Calculated properties

FeAu7 (space group Fm-3m)
functional: optB88-vdW
net magnetization: 0.4 μB per atom

L12 Pt₃Co, -1% [001] uniaxial strain
functional: LDA+SOC
net magnetization: 0.6 μB per atom
expt.: unstrained Co0.25Pt0.75 (Pm-3m): saturation moment per atom = 0.61 μB

VZrS₃Se (space group Pm), -0.75% [010] uniaxial strain
functional: r2SCAN+rVV10
net magnetization: 0.2 μB per atom

Fe-Mn-Ni compound Fe₂MnNi₄ (space group Imm2)
functional: DFT-PBEsol
remark: doubtful
net magnetization: 0.5 μB per atom